Computed values

Formula; Space group; System; Functional; Remark; Result; expt.
Pd5Au2Sb; I4/mmm; -; PBEsol; -; volume 15.7 Å³ per atom; -
zirconium copper gallium germanide Zr6CuGaGe; P-6, No. 174; -; vdW-DF2; -; volume 21.4 Å³ per atom; -
MgRhIn2; Cmcm; (001) surface, 8.4 Å film; PBEsol; -; density of states within about 0.2 eV of the Fermi level 0.524 states/eV per atom; -
Mg-Hf compound Mg3Hf2; R-3m, No. 166; (11-20) facet, 7.9 Å film; HSE06; -; work function 3.38 eV; -
IrAsTe(100); P2_1/c, No. 14; 12.4 Å film; HISS+SOC; -; electron affinity 4.14 eV; -
Al4CN2O; I-42m, No. 121; neutral N-on-C antisite defect, 40-atom cell; r2SCAN+D4; -; "calculated widest gap near the Fermi level 2.471 eV; calculated gap between filled and empty levels 0.000 eV"; -
zirconium nitride Zr6N5; C2/m, No. 12; (110) facet, 9.3 Å film; HISS; doubtful: it includes the strain energy of another functional's geometry; surface energy 2.43 J/m²; -
Sr2Ni2Sb2N; P-1; -; MACE-MPA-0 (machine-learned potential); -; volume 21.7 Å³ per atom; -
Mg2SiO4; Cmc21; -; LDA; -; "calculated widest gap near the Fermi level 4.795 eV; calculated gap between filled and empty levels 4.795 eV"; Mg2SiO4 (Pnma): optical gap 8.4 eV (optical absorption and reflectivity)
Mn-Ir-Al compound MnIr2Al4; R-3m, No. 166; (0001) facet, 20.1 Å film; HSE06; doubtful: it includes the strain energy of another functional's geometry; surface energy 1.83 J/m²; -
Al3B4N7; R3m, No. 160; C at the N position (site 5 of 7), 4.76% C; mBJ; -; "net spin moment of the cell 1 μB; largest spin moment on one atom 0.392 μB"; -
calcium yttrium nickel arsenide CaYNi2As2; P6_3/mmc, No. 194; -; AM05; -; density of states within about 0.4 eV of the Fermi level 0.570 states/eV per atom; -
calcium lanthanum palladium arsenide CaLaPd5As2; P4/mmm, No. 123; neutral interstitial As, 36-atom cell; r2SCAN+D3(BJ); -; density of states within about 0.4 eV of the Fermi level 0.354 states/eV per atom; -
Sr-Ca-Mg compound Sr2Ca2Mg; I4/mmm, No. 139; -; PBEsol; -; "elastic constant C33 16.95 GPa; elastic constant C44 14.99 GPa; Poisson's ratio (Hill average) 0.331; longitudinal speed of sound in a polycrystal 3.360 km/s; transverse speed of sound in a polycrystal 1.687 km/s; elastic Debye temperature 163.7 K"; -
Ca2Sb2O7; Fd-3m; Bi substituting for Sb, 1 in 8; LDA; -; calculated gap between filled and empty levels 0.000 eV; -
Rh6Al6SiGe2; R-3, No. 148; -; PBEsol; -; energy of formation -0.74 eV per atom; -
Zn4Si3GeO12; R3; -; HSE06; -; energy of formation -1.99 eV per atom; -
La2OS2; Cmc2_1, No. 36; -; MVS; -; mean electron mass 0.66 electron masses; -
Nb4VC2N3; P3m1, No. 156; neutral vacancy on the C sublattice (next to 3 Nb and 3 V), 40-atom cell, from the pure elements; PBEsol; -; defect formation energy 1.55 eV; -
vanadium nickel germanide VNi6Ge6; P6/mmm, No. 191; (10-11) facet, 11.3 Å film; PBEsol; -; "density of states within about 0.2 eV of the Fermi level 0.773 states/eV per atom; spin polarisation near the Fermi level -7.87 %; largest spin moment on one atom 1.593 μB"; -
HfTi7Mo6; Pm; -; HSE06; -; density of states within about 0.4 eV of the Fermi level 1.016 states/eV per atom; -
titanium tantalum silicide Ti2TaSi6; C222, No. 21; (001) facet, 6.5 Å film; optB86b-vdW; doubtful: it includes the strain energy of another functional's geometry; surface energy 2.27 J/m²; -
Sb4Te3(11-20); R-3m, No. 166; 10.8 Å film; r2SCAN; -; "mean distance to the nearest neighbour 2.864 Å; distance between the film's outermost nuclei 8.737 Å; shortest distance between two atoms 2.746 Å"; -
niobium tungsten rhenium selenide NbW2ReSe8; Imm2, No. 44; neutral vacancy on the Se sublattice (site 2 of 4), 24-atom cell, from the pure elements; HSE06+D3(BJ); doubtful: it includes the strain energy of another functional's geometry; defect formation energy 3.71 eV; -